{"formula": "WRu2Ni", "sg": "P4/mmm", "case": "+1% uniaxial strain along [001]", "xc": "r²SCAN+rVV10", "volume [Å³ per atom]": 13.2}
{"formula": "Hf2PdIr", "sg": "Fm-3m, No. 225", "xc": "WC", "volume [Å³ per atom]": 17.5}
{"formula": "Zr2NbN", "sg": "P63/mmc, No. 194", "xc": "MS-PBEl", "volume [Å³ per atom]": 16.8}
{"formula": "anti-CdI2-type dititanium monoxide", "xc": "GGA-PBEsol", "volume [Å³ per atom]": 11.9}
{"formula": "Ta3Cu2", "sg": "I4/mmm, No. 139", "xc": "LDA", "volume [Å³ per atom]": 14.9}
{"formula": "MgBeZn2Se4", "sg": "P3m1", "xc": "r²SCAN", "volume [Å³ per atom]": 22.2}
{"formula": "ZnBiI", "sg": "Cmcm, No. 63", "xc": "r²SCAN+D3(BJ)-ATM", "volume [Å³ per atom]": 36.1}
{"formula": "Ga7P4As2Sb", "sg": "R3m, No. 160", "xc": "r²SCAN", "volume [Å³ per atom]": 22.1}
{"formula": "PbCdSn2Te4", "sg": "P2/m", "xc": "r²SCAN", "volume [Å³ per atom]": 31.9}
{"formula": "LiNO3 (lithium nitrate)", "sg": "R32, No. 155", "xc": "r²SCAN0", "volume [Å³ per atom]": 9.8}
{"formula": "ScCu5", "sg": "F-43m", "xc": "HSE06", "volume [Å³ per atom]": 13.7}
{"formula": "CaMg2Sb2", "sg": "P-3m1, No. 164", "case": "at 4 GPa", "xc": "LDA", "volume [Å³ per atom]": 24.8, "measured": "CaMg2Sb2 (P-3m1) at ambient pressure: volume 28.51 Å³/atom (diffraction)"}
{"formula": "Hg5S4Te", "sg": "I-4m2", "xc": "SevenNet-0 (machine-learned potential)", "volume [Å³ per atom]": 28.9}
{"formula": "NbW3", "sg": "P4/mmm, No. 123", "xc": "r²SCAN", "volume [Å³ per atom]": 16.4}
{"formula": "HfIr2In", "sg": "P4/mmm", "xc": "LDA", "volume [Å³ per atom]": 16.4}
{"formula": "MnAl", "sg": "P4/mmm", "case": "at 15 GPa", "xc": "r²SCAN", "remark": "doubtful: the cell isn't fully relaxed", "volume [Å³ per atom]": 11.8}
{"formula": "In3Al3N2As4", "sg": "P3m1", "xc": "N12", "volume [Å³ per atom]": 20.6}
{"formula": "Sb2GeS", "sg": "I-42d, No. 122", "xc": "r²SCAN", "volume [Å³ per atom]": 29.2}
{"formula": "delta-yttrium(II) hydride", "sg": "Fm-3m, No. 225", "xc": "HSE06", "volume [Å³ per atom]": 11.7, "measured": "volume 12.02 Å³/atom (diffraction)"}
{"formula": "Ru2RhNi", "sg": "P2/m, No. 10", "xc": "r²SCAN", "volume [Å³ per atom]": 12.9}
{"formula": "MgCdTeS", "sg": "Pm", "xc": "r²SCAN+D3(BJ)", "volume [Å³ per atom]": 28.5}
{"formula": "MoPd6Al", "sg": "P4/mmm, No. 123", "xc": "HSE06", "volume [Å³ per atom]": 14.7}
{"formula": "PtZn2Ga", "sg": "P4/mmm, No. 123", "xc": "HSE06", "volume [Å³ per atom]": 15.1}
{"formula": "MnPtNi4", "sg": "P2/m", "xc": "PET-OMat-S (machine-learned potential)", "volume [Å³ per atom]": 12.0}
{"formula": "SrPtZn", "sg": "P4/nmm, No. 129", "xc": "GGA-PBEsol", "volume [Å³ per atom]": 22.2}
{"formula": "Cu5Si (pentacopper silicide)", "sg": "P-62m, No. 189", "case": "-2% uniaxial strain along [11-20]", "xc": "GGA-PBEsol", "volume [Å³ per atom]": 11.4}
{"formula": "chalcopyrite cadmium silicon diarsenide", "sg": "I-42d, No. 122", "xc": "HSE06", "volume [Å³ per atom]": 24.0}
{"formula": "Cs2SeF2Br3Cl", "sg": "Fmm2, No. 42", "xc": "r²SCAN", "volume [Å³ per atom]": 32.2}
{"formula": "ScAgCr2O8", "sg": "I-4m2, No. 119", "case": "at 7.5 GPa", "xc": "CHGNet 0.3.0 (machine-learned potential)", "volume [Å³ per atom]": 11.9}
{"formula": "zircon-type ScVO4", "sg": "I41/amd", "case": "at 6 GPa", "xc": "MACE-MPA-0 (machine-learned potential)", "volume [Å³ per atom]": 11.8, "measured": "ScVO4 (I41/amd) at ambient pressure: volume 11.72 Å³/atom (diffraction)"}
{"formula": "BeTe", "sg": "P-3m1", "xc": "LDA", "volume [Å³ per atom]": 22.3}
{"formula": "BeCdSi2P4", "sg": "I-4", "xc": "GGA-PBEsol", "volume [Å³ per atom]": 18.6}